DFT results

crystal	symmetry	case	experiment	functional	remark	result
GaInSc2O6	#146	-	-	HSE	-	calculated largest eigenvalue gap in the neighborhood of the Fermi level 4.883 eV; calculated E_gap (HOMO-LUMO) 4.883 eV
AlNaSi(100) surface	#129	4.1 Å thick film	-	r²SCAN	-	electron affinity 2.69 eV
Al2SrSi2	#164	neutral Sr vacancy (V_Sr), vs. pure elements, 30 atoms/cell	-	r²SCAN	-	E_f 3.70 eV
rock-salt PbSe	Fm-3m	(110) surface, 15.4 Å film	-	GGA-PBE	-	avg. NN distance r_NN 2.987 Å; slab thickness d between the centres of the outermost atoms 13.08 Å; minimum interatomic distance 2.914 Å
Ba2PbHfO6	Fm-3m	Ta substituting for Pb, 1 in 4	-	GGA-PBE	doubtful: it includes the strain energy of another functional's geometry	substitution energy E_sub -6.43 eV
PtBaSb	#187	substitutional Pb impurity at the Sb site (Pb_Sb), 1-in-8 replacement	-	rSCAN	doubtful	average DOS within approximately ±0.4 eV of the Fermi level 0.557 states/eV per atom
VTi2HfO8	#6	-	-	SCAN	-	largest on-site spin moment 0.962 μ_B
In4P2AsSb	#25	neutral As-on-In antisite (As_In) (next to 2 P and 2 Sb), vs. pure elements, 32 atoms/cell	-	PET-OMAD-S (machine-learned potential)	-	E_f 1.19 eV
KIn3	Fm-3m	(110) surface, 8.0 Å film	-	GGA-PBEsol	-	calculated bandgap energy 0.00 eV
SnGe9	R3m	-	-	LDA	-	average DOS within approximately ±0.4 eV of the Fermi level 0.054 states/eV per atom
AgLaO2(11-20) surface	#194	7.7 Å thick film	-	GGA-PBE	-	surface energy γ 0.63 J/m²
rhombohedral WS2	-	two-dimensional crystal, 2-layer stack	-	PBE+D3(BJ)	doubtful	electron affinity 3.85 eV
Na2Zn2CSe	P4mm	-	-	GGA-PBEsol	-	lattice parameter a 3.840 Å; unit-cell edge length c 7.116 Å; density 4.238 g/cm³; avg. NN distance r_NN 2.448 Å; average distance from C to its 4 nearest neighbors 2.072 Å
alpha-CTa2	P-3m1	-	formation enthalpy = -48.5 kcal/mol (298 K)	GGA-PBEsol	-	heat of formation -0.66 eV atom⁻¹
SnGe2Se2Te(11-20) surface	#156	6.2 Å thick film	-	optB88-vdW	doubtful: it includes the strain energy of another functional's geometry	surface energy γ 0.48 J/m²
Sc2CS	#156	-	-	HSE03	-	calculated bandgap energy 1.89 eV
SrCu2Ga	R-3m	(11-20) surface, 4.2 Å film	-	r²SCAN	-	vacuum work function 3.25 eV
GeS	#160	two-dimensional crystal, 2-layer stack	GeS (Pnma): electron affinity = 4.11 eV (photoemission ionisation energy minus band gap)	LDA	doubtful	electron affinity 5.01 eV
W2Nb2S5Se3	#156	substitutional Bi impurity at the S site (Bi_S) (site 1 of 5), 1-in-15 replacement	-	PBE+D3(BJ)	-	substitution energy E_sub 1.85 eV
ScCuSe2(110) surface	#122	4.0 Å thick film	-	GGA-PBEsol	-	avg. NN distance r_NN 2.420 Å; slab thickness d between the centres of the outermost atoms 2.065 Å; minimum interatomic distance 2.384 Å
Ge3Si3N8	#166	substitutional C impurity at the N site (C_N) (next to 3 Ge and 1 Si), 1-in-16 replacement	-	GGA-PBE	-	substitution energy E_sub 3.11 eV
Si3C2Ge	#4	-	-	GGA-PBE	-	lattice parameter a 3.237 Å; lattice constant b 5.580 Å; unit-cell edge length c 9.030 Å
FeCo(010) surface	#65	12.1 Å thick film	-	PET-OMat-S (machine-learned potential)	-	surface energy γ 2.30 J/m²
TiHf3CN3	#160	-	-	PET-OMAD-S (machine-learned potential)	-	compression modulus 245 GPa
ZnMgGe2O6	#8	-	-	GGA-PBE	-	heat of formation -1.74 eV atom⁻¹
SnPbSe2(100) surface	#129	6.5 Å thick film	-	GGA-PBE	-	electron affinity 3.98 eV
Sn4Sr2PbBaO12	#123	-	-	GGA-PBE	doubtful: it includes the strain energy of another functional's geometry	heat of formation -1.81 eV atom⁻¹
alpha-SnS	Pnma	(110) surface, 7.6 Å film	bulk SnS (orthorhombic alpha, Pnma): smallest direct gap = 1.5 eV	HSEsol	-	calculated direct gap E_g,dir 1.600 eV
GaCsSe3	#14	-	-	GGA-PBE	-	heat of formation -0.81 eV atom⁻¹
GaS	-	neutral S-on-Ga antisite (S_Ga) in a sheet, 36-atom host supercell	-	GGA-PBE	-	geometric thickness (center to center of the outermost atoms) 5.289 Å; average displacement of first-nearest-neighbor atoms away from the defect site 0.161 Å; largest host-atom relaxation distance 0.580 Å
YAlO3(11-20) surface	#156	5.0 Å thick film	-	MACE-MPA-0+D3(BJ) (machine-learned potential)	-	surface energy γ 0.61 J/m²
A15 AuNb3	-	-	Debye temperature = 280 K (A15, calorimetric)	GGA-PBEsol	-	Poisson's ratio from the Hill-averaged bulk and shear moduli 0.336; speed of sound (longitudinal, polycrystalline) 5.206 km/s; aggregate shear-wave velocity V_S 2.588 km/s; elastic Debye temperature θ_D 333.6 K